DFT results

PBE0 run on GeS2 (space group Fdd2) finished: computed minimum vertical band gap = 4.400 eV
r2SCAN run on Hg6S5Se (space group R3m) finished: mass density = 7.503 g/cm3, nearest-neighbor distance averaged over all atoms = 2.575 Å, lattice parameter a = 4.220 Å, c = 62.11 Å, average nearest-neighbor distance at the 4-coordinate Hg site = 2.586 Å
r2SCAN run on Pb3SnSe4 (space group Cmmm), on the lattice of Ca3SnSe4 finished: nearest-neighbor distance averaged over all atoms = 2.974 Å, average nearest-neighbor distance at the 6-coordinate Pb site = 3.004 Å
HISS run on MoPd2 (space group Immm) finished: DOS near EF (about ±0.2 eV) = 0.485 states/eV per atom, Fermi velocity averaged over the Fermi surface = 6.295 10⁵ m/s
WC run on Sn2SeTe (space group P4/nmm) finished: enthalpy of formation = -0.35 eV/atom
GFN1-xTB (tight binding) run on Al3PAs2 (space group Imm2) (remark: without LO-TO splitting) finished: ω_max(Γ) = 404 cm-1
r2SCAN run on BaScLiSSe2 (space group Cmcm) finished: ε(0) = 17.0
MS2 run on InAl4SbAs4 (space group R3m) finished: enthalpy of formation = -0.42 eV/atom
PBEsol run on LiHfIrSi (space group F-43m) finished: average volume per atom = 14.4 Å^3/atom
PBEsol run on Nb6InBi (space group Pm-3) finished: minimum optical phonon frequency ω_min at the Γ point (imaginary modes negative) = 80.98 cm-1
PET-MAD-S 1.6 (machine-learned potential) run on CaTaN2 (space group R-3m) finished: second-order elastic constant C44 = 135.2 GPa, ν (Hill average) = 0.223, polycrystalline longitudinal elastic wave velocity vl = 6.818 km/s, transverse elastic wave velocity in the polycrystal = 4.070 km/s, Debye temperature (elastic) = 583.9 K
r2SCAN run on LaYSeS (space group R3m) finished: enthalpy of formation = -2.27 eV/atom
vdW-DF2 run on scheelite-type strontium molybdate(VI) (space group I4_1/a), ε_biax = +3% in the (100) plane finished: computed bandgap = 3.74 eV
r2SCAN-L run on Ba2WO5 (space group Pnma), +2% strain applied along the [001] axis finished: computed bandgap = 2.99 eV [expt.: unstrained Ba2WO5 (Pnma): band gap = 3.9 eV (powder, UV-vis diffuse reflectance)]
HSE06 run on Cd2Al2O5 (space group Ima2) (remark: doubtful: it includes the strain energy of another functional's geometry) finished: enthalpy of formation = -2.16 eV/atom
PBEsol run on AgAl3As2Te2 (space group P-4m2) (remark: without LO-TO splitting) finished: ω_max(Γ) = 368 cm-1
PBEsol run on Zr2Sn (space group I4/mcm) finished: K0 = 112 GPa
PBEsol run on In4Al4NAs7 (space group R3m) finished: enthalpy of formation = -0.25 eV/atom
LC-ωPBE run on SrCaHf2N4 (space group P4mm), +1.6% biaxial strain in the (001) plane, other dimensions held finished: computed minimum vertical band gap = 7.676 eV
r2SCAN run on wurtzite magnesium telluride (space group P6_3mc), +3% shear deformation between [11-20] and [0001] finished: energy relative to the unstrained structure = 1.105 meV atom⁻¹, τ = 0.350 GPa
HSE06+D3(BJ) run on ZrVBr6 (space group P-31m), external pressure of 1.5 GPa finished: computed bandgap = 2.28 eV
HSE06 run on Zr2Ti3VO2 (space group Imm2) finished: enthalpy of formation = -1.41 eV/atom
PET-OMat-S (machine-learned potential) run on BaSrPdZn (space group R3m) finished: Voigt–Reuss–Hill shear modulus = 6.34 GPa, polycrystalline Young's modulus (Hill) = 17.73 GPa, second-order elastic constant C11 = 44.59 GPa, second-order elastic constant C12 = 21.79 GPa, second-order elastic constant C13 = 15.88 GPa, second-order elastic constant C33 = 64.90 GPa
SevenNet-l3i5 (machine-learned potential) run on Hf3TiZn4 (space group Im-3m) finished: Voigt–Reuss–Hill shear modulus = 28.36 GPa, polycrystalline Young's modulus (Hill) = 78.81 GPa, highest Γ-point phonon frequency of the simulation cell = 213.8 cm-1, ν (Hill average) = 0.389, polycrystalline longitudinal elastic wave velocity vl = 3.955 km/s, transverse elastic wave velocity in the polycrystal = 1.684 km/s